Calculated properties

HSE06 run on calcite-type zinc carbonate, at 4.5 GPa finished: calculated band gap = 5.91 eV
HSE06 run on Mg2STe in P3m1, trigonal, +2.25% biaxial strain parallel to (0001) finished: calculated band gap = 2.47 eV
r2SCAN run on Al5P4As in I-4m2, tetragonal, at 4 GPa finished: calculated band gap = 1.75 eV
PBEsol+DMFT run on molybdenum dinitride in P-6m2, hexagonal, -1% biaxial strain parallel to (0001) finished: calculated band gap = 1.06 eV
GW (G0W0@PBEsol) run on Rb4SSe in P4/mmm, tetragonal, at the lattice parameters of K4SSe finished: calculated band gap = 3.56 eV
HSE06 run on scheelite-type lutetium orthovanadate, +2.4% biaxial strain in (110), no Poisson relaxation finished: calculated band gap = 4.10 eV [measured: unstrained LuVO4 (I41/amd): band gap 3.87 eV (luminescence excitation spectra)]
r²SCAN+D3(BJ)-ATM run on CaZnHf2O6 in Imm2 finished: calculated band gap = 3.95 eV
HSE06 run on Ti2MoZr6N3 in C2/m, monoclinic finished: calculated band gap = 0.00 eV
PBEsol run on Sn2GePb5 in Pm, monoclinic finished: calculated band gap = 0.00 eV
HSE06 run on Ba2MnTeO6 in Fm-3m, cubic, -0.75% biaxial strain parallel to (001) (remark: not the ground state) finished: calculated band gap = 2.21 eV
DD-r²SCANH run on CuScCl4 in I-4, tetragonal finished: calculated band gap = 5.47 eV
DD-r²SCANH run on zirconia in Pca21, orthorhombic finished: calculated band gap = 6.16 eV [measured: ZrO2 (phase not stated): band gap 5.8 eV (gate oxide)]